Simulation summary

## Ge4Si7C (P3m1, No. 156), under biaxial strain of +1.5% in the (0001) plane, other dimensions fixed
DFT-LDA results
energy relative to the unstrained cell: 5.813 meV/atom
mean in-plane stress, positive in tension: 3.209 GPa

## CrNi6Sb (P4/mmm, No. 123), +0.8% uniaxial deformation along [110]
MACE-MPA-0 (machine-learned potential) results
energy relative to the unstrained cell: 0.486 meV/atom
uniaxial stress, positive in tension: 1.588 GPa

## Ge3Si4C3 (Cm, No. 8), under biaxial strain of +1.5% in the (100) plane, other dimensions fixed
r2SCAN-L results
density of states within about 0.2 eV of the Fermi level: 0.084 states/eV per atom

## Hf4Ru5Zn (P4/mmm, No. 123), at a pressure of 15 GPa
GGA-PBEsol results
volume: 14.9 Å³/atom

## Mg2Ge2BiSb3 (C2, No. 5)
r²SCAN results
volume: 32.1 Å³/atom

## Fe5S6 (P-31c, No. 163)
PET-OMat-S (machine-learned potential) results
remark: without LO-TO splitting
top optical phonon: 363 cm-1

## LaAu2GeSb (P4/nmm, No. 129)
GGA-PBEsol results
energy of formation: -0.61 eV/atom

## Mg3Zr2TaZn3Sn3 (P-1, No. 2), P-1 chemical order, 44% hetero-pairs
GGA-PBEsol results
energy of formation: -0.20 eV/atom

## Ta6NbWC4N4 (Fmm2, No. 42), +1% uniaxial deformation along [010]
r²SCAN results
longest distance from W to its first shell of neighbours: 2.238 Å
mean transverse strain: -0.227 %

## Ni4In3Sn3 (P3m1, No. 156)
r²SCAN results
density: 8.321 g/cm³
mean distance to the nearest neighbour: 2.555 Å
lattice constant a: 4.123 Å
lattice constant c: 12.68 Å
mean distance from the Ni site to its 8 nearest neighbours: 2.642 Å

## As2O3 (R3m, No. 160)
vdW-DF2 results
remark: doubtful: it relaxed to a cell whose proportions differ from the given one's by over 8%
volume: 19.0 Å³/atom
measured: As2O3 (P21/c): volume = 15.30 Å³/atom (diffraction)

## CdTiVO4 (Cm, No. 8)
r²SCAN results
volume: 11.1 Å³/atom